{"formula": "BaMgPF", "sg": "P4/nmm", "xc": "DFT-r2SCAN", "volume [Å³/atom]": 22.1}
{"formula": "Bi2Zr6N5", "sg": "R-3m", "xc": "r2SCAN+rVV10", "volume [Å³/atom]": 15.6}
{"formula": "SnMgCaTe3", "sg": "P3m1", "xc": "r2SCAN+rVV10", "volume [Å³/atom]": 30.1}
{"formula": "Ti5Os8Sn3", "sg": "Pm-3m", "xc": "r2SCAN+rVV10", "volume [Å³/atom]": 15.2}
{"formula": "Ru2TaSc", "sg": "Fm-3m", "xc": "DFT-r2SCAN", "volume [Å³/atom]": 15.8}
{"formula": "Th5InTe4", "sg": "P2/m", "case": "spin polarization neglected", "xc": "r2SCAN+rVV10", "volume [Å³/atom]": 28.6}
{"formula": "Na2Ga2SiSe6", "sg": "I4/mcm", "xc": "r2SCAN+rVV10", "volume [Å³/atom]": 24.6}
{"formula": "Mo3VHfScC6", "sg": "P-6c2", "xc": "DFT-r2SCAN", "volume [Å³/atom]": 10.6}
{"formula": "RuReSiO8", "sg": "C2221", "xc": "r2SCAN+rVV10", "volume [Å³/atom]": 15.8}
{"formula": "KSr2YTe4", "sg": "Cmmm", "xc": "r2SCAN+rVV10", "volume [Å³/atom]": 36.1}
{"formula": "W4GaMg2CuO16", "sg": "P2/c", "xc": "DFT-HSE06", "volume [Å³/atom]": 10.9}
{"formula": "ZnZr3Sc2Sb3", "sg": "P63/mcm", "xc": "r2SCAN+rVV10", "volume [Å³/atom]": 20.8}
{"formula": "YCu2ScTe2Se2", "sg": "R3m", "xc": "DFT-HSE06", "volume [Å³/atom]": 25.2}
{"formula": "AgRbTe", "sg": "P-1", "xc": "r2SCAN+rVV10", "volume [Å³/atom]": 35.2}
{"formula": "CoSi4", "sg": "P4/mmm", "xc": "DFT-PBEsol", "volume [Å³/atom]": 13.9}
{"formula": "Ti3GaO", "sg": "Cmcm", "xc": "DFT-r2SCAN", "volume [Å³/atom]": 13.4}
{"formula": "W20Ta14CsSb4", "sg": "P4/mmm", "xc": "DFT-r2SCAN", "volume [Å³/atom]": 19.1}
{"formula": "Ta2Sr2Rb3Cs2O8F3", "sg": "C2/m", "xc": "PBE0", "volume [Å³/atom]": 24.8}
{"formula": "Fe2CaSrO5", "sg": "P212121", "xc": "DFT-r2SCAN", "volume [Å³/atom]": 12.9}
{"formula": "MoMnSr2O6", "sg": "P21/c", "xc": "r2SCAN+U", "volume [Å³/atom]": 12.8, "observed": "volume 12.81 Å³/atom (diffraction)"}
{"formula": "Ni13FeO14", "sg": "C2/m", "xc": "r2SCAN+U", "volume [Å³/atom]": 9.2}
{"formula": "Al3Ru5", "sg": "Im-3m", "xc": "DFT-r2SCAN", "volume [Å³/atom]": 13.6}
{"formula": "AgSO4", "sg": "C2/c", "xc": "DFT-r2SCAN", "volume [Å³/atom]": 14.1}
{"formula": "Mo2Te3Se", "sg": "P63/mmc", "xc": "r2SCAN+rVV10", "volume [Å³/atom]": 24.5}
{"formula": "Au6Ti2Hf", "sg": "Immm", "xc": "DFT-r2SCAN", "volume [Å³/atom]": 17.4}
{"formula": "GeSbTe3", "sg": "R-3", "xc": "r2SCAN+rVV10", "volume [Å³/atom]": 32.7}
{"formula": "Ti10Bi3O5", "sg": "C2/m", "xc": "DFT-r2SCAN", "volume [Å³/atom]": 16.3}
{"formula": "ZnCs2O2", "sg": "I4/mmm", "xc": "DFT-r2SCAN", "volume [Å³/atom]": 26.8}
{"formula": "IrOs2MnHf4", "sg": "P4/mmm", "xc": "DFT-r2SCAN", "volume [Å³/atom]": 16.8}
{"formula": "Au5Ba", "sg": "P6/mmm", "xc": "DFT-r2SCAN", "volume [Å³/atom]": 22.2, "observed": "volume 21.23 Å³/atom (diffraction)"}
{"formula": "In5Cu3As2Se6", "sg": "I-43m", "xc": "r2SCAN+rVV10", "volume [Å³/atom]": 25.2}
{"formula": "NbTiZrN4", "sg": "P2/m", "xc": "DFT-r2SCAN", "volume [Å³/atom]": 11.9}